First-principles data

Compound, Space group, Case, Functional, Remark, Result, measured
NiAl, "Pnma, no. 62", -, PBEsol, -, cell volume per atom 12 Å³ per atom, NiAl (Pm-3m): volume 11.96 Å³/atom (diffraction)
InGaSeTe, -, sheet, PBE, doubtful, VBM depth below vacuum 5.3 eV, -
MoVS4, "P-6m2, no. 187", -2.4% (0001) biaxial strain, LDA, -, mean density of states in a window of roughly ±0.2 eV centred on EF 0.487 states/eV per atom; maximum local spin moment 0.000 μB, -
VSe, "P63/mmc, no. 194", -, LDA, -, mean density of states in a window of roughly ±0.2 eV centred on EF 1.045 states/eV per atom; mean carrier speed at the Fermi energy 2.379 10⁵ m/s; spin polarization near the Fermi level 44.27 %; maximum local spin moment 1.962 μB, -
ScLuAl2O6, P21/c, at 6 GPa, PBEsol, -, calculated band gap Eg 3.0 eV, -
MgSnP2, I-42d, -, LDA, -, average electron effective mass 0.10 m_e, -
LaReFe9Co2, Imm2, -, PBE, -, a-axis lattice constant 4.652 Å; b 8.600 Å; lattice parameter c 8.627 Å, -
CoPt2Ni, "Pmmm, no. 47", -, AM05, -, calculated band gap Eg 0.0 eV, -